{"compound": "Sb4S5", "space_group": "P21", "method": "r2SCAN+D3(BJ)", "remark": "without LO-TO splitting", "highest Γ-point phonon frequency [1/cm]": 354}
{"compound": "Pt2Ta", "space_group": "#71", "system": "at p = 3 GPa", "method": "r2SCAN", "DOS within ~0.2 eV of E_F [states/eV per atom]": 0.489, "Fermi velocity averaged over the Fermi surface [10⁵ m/s]": 6.443}
{"compound": "ordered Hf0.5Ti0.5SiC2", "space_group": "#156", "method": "r2SCAN+D3(BJ)", "lowest optical phonon frequency at Γ (imaginary shown as negative) [1/cm]": 44.66, "one-third of the trace of the high-frequency dielectric tensor": 11.04, "mean long-wavelength refractive index": 3.323}
{"compound": "F6HfV", "space_group": "#225", "method": "SCAN+rVV10", "magnetic moment per atom [μB per atom]": 0.38}
{"compound": "orthorhombic nickel monogermanide", "space_group": "#62", "system": "uniaxial [001] strain of -1%", "lab value": "unstrained NiGe (Pnma): volume 13.40 Å³/atom (diffraction)", "method": "PET-OMAD-S (machine-learned potential)", "mean atomic volume [Å³/atom]": 13.1}
{"compound": "GaPtTa", "space_group": "#216", "method": "HSE06", "calculated E_gap [eV]": 1.64}
{"compound": "Al2BaC2", "space_group": "#164", "method": "HSE06", "remark": "doubtful", "calculated smallest direct gap [eV]": 0.828}
{"compound": "AgAuSn", "space_group": "#129", "method": "MS0", "E_f [eV per atom]": -0.17}
{"compound": "CdAlAsSe", "space_group": "R3m", "system": "-1% biaxial strain in the (0001) plane", "method": "HSE06", "calculated E_gap [eV]": 1.97}
{"compound": "CoTa2W", "space_group": "#225", "method": "r2SCAN", "magnetic moment per atom [μB per atom]": 0.27}
{"compound": "Ge3Ti2Zn", "space_group": "#38", "system": "+2% (100) biaxial strain", "method": "PBEsol", "mean atomic volume [Å³/atom]": 15.7}
{"compound": "Ca3GeF2", "space_group": "Cmcm", "method": "PBEsol", "calculated smallest direct gap [eV]": 0.997}